DFT results

Q: What does DFT (PBEsol) give for rutile vanadium(IV) oxide in P4$_2$/mnm (ferromagnetically ordered)?
A: The density of states within about 0.4 eV of the Fermi level is 0.538 states/eV per atom, the spin polarisation near the Fermi level is 71.36 % and the largest spin moment on one atom is 1.015 μB.

Q: What does rev-vdW-DF2 give for purple plague (gold dialuminide) (at p = 12 GPa)?
A: The density of states within about 0.2 eV of the Fermi level is 0.292 states/eV per atom and the mean Fermi velocity is 10.91 10⁵ m/s.

Task: estimate the DFT (PBE) result for orthorhombic IrPt$_7$ in Cmmm (-1.5% biaxial (001) strain at constant perpendicular cell length).
Answer: computed band gap 0.0 eV

Task: estimate the DFT (PBEsol) result for orthorhombic RuSi (ruthenium monosilicide) in Pnma (remark: doubtful: it includes the strain energy of another functional's geometry).
Answer: energy relative to the P213 structure 106.8 meV/atom

Task: estimate the DFT-LDA result for MgZnZr4O10 in Amm2.
Answer: hole mass (harmonic mean over directions) 3.193 m_e

Experiment gives InGaP2 (R3m) a band gap of 1.8 eV (CuPt-ordered, 298 K, approximate, spontaneously ordered sample).
Q: What does HSE06@PBE give for CuPt-ordered InGaP2 in R3m?
A: The computed smallest direct gap is 1.477 eV.

In the lab, ZrO2 (ZrO2 type, 7-coordinated, P21/c) shows a bulk modulus of 210 GPa.
Task: estimate the PET-OMAD-S+D3(BJ) (machine-learned potential) result for tetragonal ZrO$_2$ (zirconium oxide) in P4$_2$/nmc.
Answer: bulk modulus 192 GPa

Q: What does DFT (PBEsol) give for monoclinic Hg$_2$SSe in Cm ((001) in-plane biaxial strain of -1.2%)?
A: The volume is 27 Å³/atom.

Task: estimate the PET-OMat-S (machine-learned potential) result for WMoS3Te in P3m1 (remark: doubtful: it includes the strain energy of another functional's geometry).
Answer: formation energy -0.6 eV/atom

Task: estimate the GW (G0W0 from PBE) result for trigonal SeTeW in P$\bar{3}$m1 ((0001) in-plane biaxial strain of +2%).
Answer: computed band gap 0.9 eV

Task: estimate the DFT (PBEsol) result for CoNi3Al4 in P4/mmm (+1.5% biaxial strain in the (001) plane, other dimensions held).
Answer: density of states within about 0.2 eV of the Fermi level 0.631 states/eV per atom, energy relative to the unstrained cell 5.799 meV/atom and mean in-plane stress, positive in tension 5.268 GPa

As measured, GaS (P63/mmc) has a volume of 21.57 Å³/atom (diffraction).
Task: estimate the PBE+D3(BJ) result for hexagonal GaS (gallium monosulfide) in P6$_3$mc.
Answer: volume 22 Å³/atom

Q: What does LDA (VWN) give for cubic MoTa in Pm$\bar{3}$m (shear strain of +5.4% between the [001] and [110] directions)?
A: The density of states within about 0.2 eV of the Fermi level is 0.577 states/eV per atom and the mean Fermi velocity is 8.122 10⁵ m/s.

Task: estimate the PBE+SOC result for orthorhombic C$_2$HfTi in Pmmn (remark: doubtful: it includes the strain energy of another functional's geometry).
Answer: formation energy -0.9 eV/atom

Task: estimate the GFN1-xTB (tight binding) result for tetragonal Al$_5$P$_4$Sb in I$\bar{4}$.
Answer: volume 22 Å³/atom

Task: estimate the SevenNet-l3i5 (machine-learned potential) result for monoclinic HfMoN$_4$V$_2$ in P2/m ((001) in-plane biaxial strain of -1.6%).
Answer: energy relative to the unstrained cell 7.715 meV/atom and mean in-plane stress, positive in tension -8.447 GPa

Task: estimate the PET-OMAD-S+D3(BJ) (machine-learned potential) result for tetragonal Pb$_2$ZrTiO$_6$ (lead zirconate titanate 50/50) in P4mm (-2% axial strain in the [110] direction) (remark: doubtful: it relaxed to a cell whose proportions differ from the given one's by over 8%).
Answer: energy relative to the unstrained cell 3.010 meV/atom and uniaxial stress, positive in tension -3.632 GPa

Experimentally, InSe (rhombohedral, R3m) has a smallest direct gap of 1.35 eV.
Task: estimate the GW (G0W0 from PBE) result for monoclinic indium(II) selenide in C2/m.
Answer: computed smallest direct gap 1.520 eV

Q: What does SevenNet-l3i5 (machine-learned potential) give for trigonal MnO$_2$Zn in P3m1?
A: The volume is 13 Å³/atom.

Task: estimate the WC result for tetragonal Ge$_2$NiRu in P4/mmm ((001) in-plane biaxial strain of +1.5%).
Answer: density of states within about 0.2 eV of the Fermi level 0.609 states/eV per atom

Q: What does DFT (PBE) give for Ga2PBi in R3m (-2% uniaxial strain along [0001])?
A: The density of states within about 0.2 eV of the Fermi level is 0.151 states/eV per atom, the mean Fermi velocity is 4.114 10⁵ m/s, the energy relative to the unstrained cell is 2.898 meV/atom and the uniaxial stress, positive in tension is -1.690 GPa.

Task: estimate the MEAM (force field) result for Fe7Co6Ni in P2/m (-1% biaxial strain in the (001) plane).
Answer: volume 12 Å³/atom

Q: What does PET-OMat-S (machine-learned potential) give for monoclinic Cl$_2$Mn$_3$Na$_2$P$_2$ in C2/c?
A: The formation energy is -0.5 eV/atom.

Task: estimate the PET-OMat-S (machine-learned potential) result for Ag2PdSn in P4/nmm.
Answer: elastic constant C44 34.91 GPa

When FeSb2 (Pnnm) is measured, the formation enthalpy is -15.1 kJ/mol (298 K).
Q: What does DFT (PBEsol) give for orthorhombic FeSb$_2$ (iron diantimonide) in Pnnm?
A: The formation energy is -0.1 eV/atom.

Task: estimate the DFT (PBEsol) result for tetragonal GaGeScTe$_4$ in I$\bar{4}$m2.
Answer: density of states within about 0.2 eV of the Fermi level 0.500 states/eV per atom

Task: estimate the DFT (PBEsol) result for hexagonal Pt$_3$Ru$_5$ in P$\bar{6}$m2 ((0001) in-plane biaxial strain of +2.4%).
Answer: density of states within about 0.2 eV of the Fermi level 1.154 states/eV per atom, energy relative to the unstrained cell 26.53 meV/atom and mean in-plane stress, positive in tension 12.11 GPa

Task: estimate the HSE03 result for rhombohedral GeSi$_3$ in R3m ((0001) in-plane biaxial strain of +2%).
Answer: computed smallest direct gap 1.119 eV

Task: estimate the DFT (PBE) result for CuAl3 in R-3m (remark: doubtful).
Answer: density of states within about 0.2 eV of the Fermi level 0.415 states/eV per atom and mean Fermi velocity 9.182 10⁵ m/s

Q: What does PET-OMat-S (machine-learned potential) give for tetragonal CuInSn in I4mm (remark: without LO-TO splitting)?
A: The highest zone-center phonon is 115 cm-1.

Task: estimate the DFT (PBEsol) result for monoclinic O$_5$SiW in Pm ((001) in-plane biaxial strain of +1.5%).
Answer: volume 14 Å³/atom

Q: What does DFT (PBE) give for an atomically thin sheet of GaKSSe?
A: The mean distance to the nearest neighbour is 2.792 Å, the height between the outermost atoms is 5.528 Å, the lattice constant a is 4.567 Å and the mean distance from the K site to its 4 nearest neighbours is 3.263 Å.